Calculated properties

tetragonal SnAg₄Te₅ (I4/m, No. 87)
functional: r2SCAN+rVV10
V/N: 25.4 Å³/atom

monoclinic PbGe₃Se₄ (Pm, No. 6)
functional: r2SCAN with spin-orbit coupling
overall weight of one spin axis in the CB-edge spin texture with the r2SCAN meta-GGA: 61 %
valence-band-edge valley splitting calculated with r²SCAN: 0.000 meV

monoclinic Ba₆Si₂O (P2₁/c, No. 14)
functional: DD-r2SCANH with spin-orbit coupling
smallest vertical gap relative to the band gap E_g, both from DD-r2SCANH: 0.00 eV

CaSiF6 (Fm-3m)
functional: a hybrid's calculation of manganese's light (HSE06 ΔSCF on r2SCAN+U's structure, scaled to measurement)
photon energy of Mn(II) emission: 2.555 eV

orthorhombic PbNi₂Sc₂(010) surface (Cmmm, No. 65)
functional: RPBE
energy of hydrogen adsorption with the revised Perdew–Burke–Ernzerhof (RPBE) functional: -0.771 eV
CO adsorption energy (RPBE): -1.67 eV
difference in adsorption energy (H minus CO) calculated with the RPBE functional: 0.90 eV

tetragonal Zr₂Ge(001) surface (I4/mcm, No. 140)
functional: DFT-LDA
surface formation energy: 2.21 J/m2

FeV2O6 (P-1)
functional: r2SCAN+U
net magnetic moment μ: 0.00 μB per atom

hexagonal Nb₂BS (P6₃/mmc, No. 194)
functional: r2SCAN+D4
ΔE_f: -1.05 eV per atom

Sr3Ga2O6 (R-3)
functional: r2SCAN meta-GGA
V/N: 16.2 Å³/atom

trigonal HgBi₁₆Sr₇O₄₈ (P3̄1m, No. 162)
functional: DFT (PBEsol)
modulus of rigidity (G): 32 GPa
Young's modulus: 86 GPa

orthorhombic ZrCs₂As₂O₈ (Pnma, No. 62)
functional: r2SCAN meta-GGA
density: 3.79 g cm⁻³
E_hull (compound itself excluded from the hull): 92 meV per atom
atomization energy per atom: 4.83 eV per atom

trigonal MoHf₅Sr₂₄O₃₆(21̄0) surface (P3̄, No. 147)
functional: r2SCAN meta-GGA
E_vac − E_VBM: 1.72 eV